{"formula": "hcp magnesium metal", "case": "-1.5% equibiaxial strain in (101̄0)", "xc": "LDA", "calculated bandgap energy [eV]": 0.00, "lab value": "unstrained Mg (P63/mmc): band gap = 0 eV (a metal, no gap)"}
{"formula": "GaSe (gallium(II) selenide)", "sg": "C2/m", "xc": "LDA", "calculated bandgap energy [eV]": 0.60, "lab value": "GaSe (phase not stated): band gap = 2.0 eV"}
{"formula": "Cd₃Mg₃S₅Se", "sg": "Cm", "xc": "HSE06@PBE", "calculated bandgap energy [eV]": 2.86}
{"formula": "WMo₂ReS₈", "sg": "Pmm2", "case": "-0.75% uniaxial strain parallel to [001]", "xc": "optB88-vdW", "calculated bandgap energy [eV]": 0.00}
{"formula": "InAlO3", "sg": "Imma", "case": "-2% biaxial strain in the (010) plane", "xc": "HSE06@PBE", "calculated bandgap energy [eV]": 3.36}
{"formula": "InGa₂Al₂Sb₅", "sg": "Imm2", "case": "under biaxial strain of +2% in the (100) plane, other dimensions fixed", "xc": "SCAN", "remark": "doubtful: the gap is so narrow that the bands may be crossed or inverted", "calculated bandgap energy [eV]": 0.13}
{"formula": "MnCoNi6", "sg": "Pmm2", "case": "+4.5% uniaxial strain along [001], other dimensions held", "xc": "PBE", "calculated bandgap energy [eV]": 0.00}
{"formula": "CaO (calcia)", "xc": "HSE06", "calculated bandgap energy [eV]": 5.33, "lab value": "band gap = 6.9 eV (direct, from optical data)"}